Calculated properties

siderite (FeCO3) (R-3c), spins ferromagnetic; DFT-PBEsol; length of lattice vector a: 4.679 Å; unit-cell edge length c: 14.87 Å; density: 4.093 g/cc; nearest-neighbor distance averaged over all atoms: 1.459 Å [measured: FeCO3 (siderite, R-3c): a = 4.72, c = 15.46 Å (about 95% FeCO3), density 3.9 g/cm³ (given as specific gravity)]
zinc-blende GaAs (F-43m); PBE+D3; G$_H$: 40.71 GPa; polycrystalline Young's modulus (Hill): 100.8 GPa; elastic constant C$_{11}$: 101.9 GPa; elastic constant C$_{12}$: 45.44 GPa; elastic constant C$_{44}$: 52.01 GPa [measured: shear modulus 47 GPa (polycrystal, 298 K), Young's modulus 120 GPa (zincblende), C11 118.8 GPa (zinc blende), C12 53.2 GPa, C44 59.4 GPa (zinc blende, 300 K)]
ZnGeSi2N4 (I-4); DFT-PBEsol; length of lattice vector a: 4.690 Å; unit-cell edge length c: 8.132 Å; density: 4.646 g/cc; nearest-neighbor distance averaged over all atoms: 1.857 Å; shortest Ge–X distance (X in the first shell): 2.254 Å; distance from germanium to the furthest atom in its first coordination sphere: 2.254 Å
ordered Sn$_{0.75}$Ge$_{0.25}$O$_2$ (I-42m, #121), cell parameters taken from Zr$_3$GeO$_8$; DFT-PBEsol; computed band gap: 0.59 eV
W3Ti4MoSi8 (Pm); LAK (remark: doubtful: it includes the strain energy of another functional's geometry); E$_f$: -0.31 eV/atom
ordered W$_{0.5}$Mo$_{0.5}$Rh$_3$ (P-6m2, #187); DFT-PBE; volume: 14.3 Å^3/atom
Na$_2$NiCoAs$_2$ (P-4m2, #115); PET-OMat-S (machine-learned potential); elastic constant C$_{44}$: 21.30 GPa
MnCu$_2$O$_3$ (Pmmn, #59); PBE+U; maximum site-projected spin moment: 4.570 μ_B
CrTiCN (Pmmm, #47), +1.5% [010]/[001] shear strain; DFT-PBEsol; density of states N(E) averaged over approximately E$_F$ ± 0.4 eV: 0.244 states/eV per atom; maximum site-projected spin moment: 2.048 μ_B; total energy per atom referenced to zero strain: 1.190 meV atom⁻¹; shear stress: 2.782 GPa
InSbS$_4$ (Cmmm, #65), pressurized to 6 GPa; PBE+D3(BJ) (remark: doubtful); density of states N(E) averaged over approximately E$_F$ ± 0.2 eV: 0.182 states/eV per atom
rhombohedral potassium metaniobate (R3m, #160); DFT (LDA); incompressibility: 171 GPa [measured: KNbO3 (Amm2): bulk modulus 142 GPa (high-pressure X-ray diffraction)]
LaFe4B4 (P42/n); DFT-PBE; magnetic moment per atom: 0.04 μB/atom